Computed values

compound	symmetry	case	measured	method	remark	aggregate compressional wave velocity V_P [km s⁻¹]	polycrystalline shear wave velocity [km s⁻¹]	θ_D from elastic constants [K]
CeLaFe4	F-43m, #216	-	-	PET-OMat-S (machine-learned potential)	-	3.410	1.453	191.4
Sc2ZnO4 spinel	-	-	-	rigid-ion Morse (force field)	-	7.821	4.154	606.3
LaPtSb	F-43m	-	-	PET-OMat-S (machine-learned potential)	-	3.687	1.813	202.2
In2PAs	P3m1	-	-	DFT (PBEsol)	doubtful: the k-mesh, or the interpolation on it, may be too coarse	4.152	2.165	241.1
CuInAl	F-43m, #216	-	-	SevenNet-0 (machine-learned potential)	-	3.949	1.599	202.3
GeTiO3	Pm-3m, #221	-	-	MACE-MPA-0 (machine-learned potential)	-	7.061	3.551	521.2
GeSiO4	F-43m	-	-	rigid-ion Morse (force field)	-	8.587	4.122	518.3
ordered Ta0.25Nb0.75C	Pm-3m, #221	-	-	SevenNet-0 (machine-learned potential)	-	7.232	3.830	566.6
β1-trinickel silicide	-	-	-	CHGNet 0.3.0 (machine-learned potential)	-	5.917	2.399	367.2
δ-niobium nitride	-	-	Debye temperature 363 K (calorimetric, heat capacity); NbN (hexagonal epsilon-NbN, P63/mmc): longitudinal speed of sound 8.77 km/s (ceramic, 300 K, ultrasonic interferometry), transverse speed of sound 4.91 km/s (ceramic, 300 K, ultrasonic interferometry)	MACE-MPA-0 (machine-learned potential)	-	7.220	2.813	426.6
silicon carbide	F-43m, #216	constrained to the GeC lattice	unstrained SiC (3C, F-43m): Debye temperature 1200 K (quoted as acoustic-phonon Debye temperature, approximate); unstrained SiC (cubic, F-43m): longitudinal speed of sound 11.2 km/s; unstrained SiC (phase not stated): transverse speed of sound 7.6 km/s (macroscopically isotropic)	MACE-MPA-0 (machine-learned potential)	-	10.05	6.941	972.3
In3P2As	P6_3mc, #186	-	-	DFT-LDA	-	4.579	2.460	277.3
cadmium sulfide	F-43m, #216	constrained to the CdSe lattice	unstrained CdS (P63mc): longitudinal speed of sound 4.47 km/s; unstrained CdS (hexagonal, class 6mm, P63mc): transverse speed of sound 1800 m/s (piezoelectrically stiffened shear mode v4D); unstrained CdS (wurtzite, P63mc): Debye temperature 219.32 K (from elastic constants)	PET-OMAD-S (machine-learned potential)	-	3.691	2.114	229.8
AgCd2CCl	Imma, #74	Ima2 atomic arrangement	-	DFT (PBE)	-	3.853	1.838	230.8
MnAl3	Pm-3m, #221	-	-	PET-OMat-S (machine-learned potential)	-	6.913	3.940	535.0
B2Al3P2As3	Imm2, #44	-	-	DFT (PBEsol)	-	6.919	3.962	500.0
TaMnRhAl	F-43m, #216	constrained to the TaMnCoAl lattice	-	DFT (PBE)	-	6.509	3.507	494.5
HgY	Pm-3m	on the lattice of MgY	-	MACE-MPA-0 (machine-learned potential)	-	2.862	1.491	164.4
PtAu	P-6m2, #187	-	-	r2SCAN meta-GGA	-	3.709	1.576	208.7
AuZnGa	F-43m, #216	-	-	MACE-MPA-0 (machine-learned potential)	-	2.907	0.878	111.1
Cu2S	Fm-3m	-	Debye temperature 145 K (superionic cubic)	PET-OMat-S+D3(BJ) (machine-learned potential)	-	5.035	2.038	287.6
Ta3SiC4	P-43m, #215	-	-	PET-OMat-S (machine-learned potential)	-	5.318	2.403	340.4
ordered Ta0.5Nb0.5W2	F-43m, #216	-	-	SevenNet-0 (machine-learned potential)	-	4.481	1.864	241.8
LiW2O6	Fm-3m, #225	-	-	PET-OMAD-S (machine-learned potential)	-	7.423	4.064	581.1
Rb2WBr6	Fm-3m, #225	-	-	PET-OMat-S (machine-learned potential)	-	1.835	0.994	100.8
Cs2SBrF6	Fm-3m, #225	-	-	PET-MAD-S 1.6 (machine-learned potential)	-	2.671	1.421	169.1
In2Ga2P2SbAs	P1, #1	-	-	PET-MAD-S 1.6 (machine-learned potential)	-	4.505	2.524	283.7
Ca6SnBiN2	Fm-3m	-	-	PET-OMat-S (machine-learned potential)	-	5.169	3.178	363.8
fluorite-type CoSi2	Fm-3m	-	Debye temperature 520 K (calorimetric, low-temperature specific heat)	CHGNet 0.3.0 (machine-learned potential)	-	6.300	2.274	328.3
La2FeAlO6	Fm-3m	-	-	PET-OMat-S (machine-learned potential)	not the ground state	6.788	4.036	594.2
ordered Hf0.25Ti0.75N	Pm-3m, #221	-	-	MACE-MPA-0 (machine-learned potential)	-	7.723	4.404	672.0
ErScAuGa	F-43m, #216	-	-	PET-OMat-S (machine-learned potential)	-	3.423	1.498	181.8